Computed values

| Formula | Space group | System | experiment | Functional | Computed energy gap [eV] |
|---|---|---|---|---|---|
| PbSrCu2Lu2S6 | Amm2, No. 38 | -1.5% [100] uniaxial strain | - | HISS | 3.0 |
| ordered CsZnSb0.5P0.5 | Pmma, No. 51 | - | - | hybrid DFT (HSE06) | 0.7 |
| ordered Ge0.25Sn0.75S1.5Te0.5 | P3m1, No. 156 | - | - | r²SCAN+D3(BJ) | 0.0 |
| C16H11BrO | P21/c | at 1.5 GPa | - | rVV10 | 1.7 |
| MoTa | Fd-3m, No. 227 | - | - | hybrid DFT (HSE06) | 0.0 |
| Mo2Co5Rh | Amm2 | +3% biaxial strain in the (010) plane | - | hybrid DFT (HSE06) | 0.0 |
| GeO2 | C2/m, No. 12 | [001] axis strained by +1%, remaining dimensions unchanged | unstrained GeO2 (rutile, P42/mnm): band gap = 4.68 eV (10 K, optical absorption) | DD-RSH-CAM+SOC | 9.4 |
| AlMo4Ti | C2/m, No. 12 | +1.5% [001] uniaxial strain | - | DFT (LDA) | 0.0 |
| SnNa2MgSe4 | I-4, No. 82 | - | - | hybrid DFT (HSE06) | 2.8 |
| Zr6SiAs2 | P-62m, No. 189 | - | - | hybrid DFT (HSE06) | 0.0 |
| CrWSi4C6 | P3m1, No. 156 | under biaxial strain of +2.4% in the (0001) plane | - | hybrid DFT (HSE06) | 0.0 |
| Cu9AuSn2 | P4/mmm | - | - | HISS | 0.0 |
| MnAg2SeO6 | R3, No. 146 | parallel (FM) spin order | - | DFT (PBEsol) | 0.0 |
| TaWSSe3 | P-3m1 | at 4 GPa | - | r²SCAN+D3(BJ)-ATM+SOC | 0.0 |
| WMoO5 | C2/c, No. 15 | - | - | TASK | 0.0 |
| Sc5RbTe8 | C2/m, No. 12 | [100] axis strained by +2%, remaining dimensions unchanged | - | SOGGA11 | 0.5 |
| C52H46Se4 | P-1, No. 2 | - | - | DFT (LDA) | 1.7 |
| ordered Sr0.5Ca0.5PdAl2Si | C2, No. 5 | +2.4% (100) biaxial strain, out-of-plane dimension fixed | - | HSE03+SOC | 0.0 |
| Mg3Nb6O11 | P-3m1 | +1.5% biaxial strain in the (10-10) plane, other dimensions held | - | GW (G₀W₀@r²SCAN) | 1.1 |
| VScB2O6 | R-3, No. 148 | - | - | Hartree-Fock | 15.7 |
| WSe2 | P-6m2, No. 187 | at p = 8 GPa | WSe2 (P-6m2): optical gap = 1.66 eV (film, 1 layer, 300 K, micro-photoluminescence) | r²SCAN+rVV10 | 1.1 |
| C6F4Br2 | P21/c, No. 14 | - | - | r²SCAN+D3(BJ)-ATM | 3.5 |
| SnMn3 | P63/mmc, No. 194 | - | - | HSE12s | 0.0 |
| Li6PO5I | F-43m, No. 216 | - | - | hybrid DFT (HSE06) | 6.9 |